Simulation summary

With MACE-MPA-0 (machine-learned potential), we obtain for Li$_{2}$BiSbS$_{4}$ (P4/mmm) ((1+1) SL) a volume of 21.0 Å³ per atom. Calculations on rock-salt HfN (Fm$\bar{3}$m) with DFT-PBE yield a lattice constant a of 4.535 Å, a density of 13.71 g/cm³, a mean distance to the nearest neighbour of 2.267 Å and a mean distance from N to its 6 nearest neighbours of 2.267 Å. Experiment gives it a = 4.52 Å (experimental value quoted from Structure Reports) and a density of 14 g/cm³ (theoretical density). With DFT-PBE, we obtain for Zr$_{2}$MoWGe$_{4}$Si$_{4}$ (Pmc2$_{1}$) ((2+2) SL) an energy of formation of -0.24 eV per atom. With DFT-PBEsol, we obtain for Sc2AlGaN4 (P3m1) (1 + 1 superlattice) a volume of 12.5 Å³ per atom. With DFT (r2SCAN), we obtain for a nanosheet of ScBiSe$_{2}$Te (bilayer, twist angle 180°, Te above subsurface Se) (remark: doubtful) an ionization potential of 6.53 eV. Calculations on PtPdSiGe (Pmc2$_{1}$) ((1+1) SL) with optB86b-vdW (remark: doubtful: it includes the strain energy of another functional's geometry) yield an energy of formation of -0.52 eV per atom. Calculations on In$_{2}$GaAs$_{3}$ (I$\bar{4}$m2) with DFT (LDA) yield a volume of 25.5 Å³ per atom. With PBE+D3(BJ), we obtain for GeSe$_{2}$ (P$\bar{3}$m1) a density of states within about 0.4 eV of the Fermi level of 0.304 states/eV per atom.